Computed values

Calculations on ZrAu5Ag2 [I4/mmm] with GGA-PBEsol (remark: doubtful: two programs disagree under PBEsol) yield a n(589 nm) of 3.138, an optical constant k at λ = 589 nm of 3.464 and a n(193 nm) of 1.301. With HSE06, we obtain for Ta3Mn8Cd [P3m1] a density of electronic states g(E) within roughly 0.4 eV on either side of the Fermi level of 0.462 states/eV per atom, a spin polarisation of the electronic states near the Fermi level of -13.17 % and a largest atomic spin magnetic moment of 3.393 Bohr magnetons. Calculations on TiMnFePt [F-43m] (+2.25% biaxial strain in the (001) plane, other dimensions held) with GGA-PBEsol yield a density of electronic states g(E) within roughly 0.2 eV on either side of the Fermi level of 0.455 states/eV per atom, a Fermi-surface average of vF of 3.058 10⁵ m/s, a spin polarisation of the electronic states near the Fermi level of 48.91 %, a largest atomic spin magnetic moment of 3.357 Bohr magnetons, a magnetocrystalline anisotropy K per atom (K > 0 for an easy axis) of -0.026 meV atom⁻¹ and a MCA energy density (+ easy axis, − easy plane) of -0.300 MJ/m³. With HSE06, we obtain for LiNbO3-type MgTiO3 (under uniaxial strain of +2.25% in the [1-100] direction) an average volume per atom of 10.2 Å3/atom. Experimentally, unstrained MgTiO3 (R-3) has a volume of 10.25 Å³/atom (diffraction). Calculations on Zr3As4 [I-43d] (under uniaxial strain of -0.8% in the [001] direction) with GGA-PBEsol yield an average volume per atom of 18.8 Å3/atom. With MS2, we obtain for Au3In [I4/mmm] a density of electronic states g(E) within roughly 0.2 eV on either side of the Fermi level of 0.311 states/eV per atom and a Fermi-surface average of vF of 11.41 10⁵ m/s. Calculations on K2NaP [P6_3/mmc] with GGA-PBEsol yield a B0 of 19 GPa. With HSE06, we obtain for ilmenite CdSnO3 [R-3] (under uniaxial strain of -1.2% in the [1-100] direction) an average volume per atom of 12.9 Å3/atom.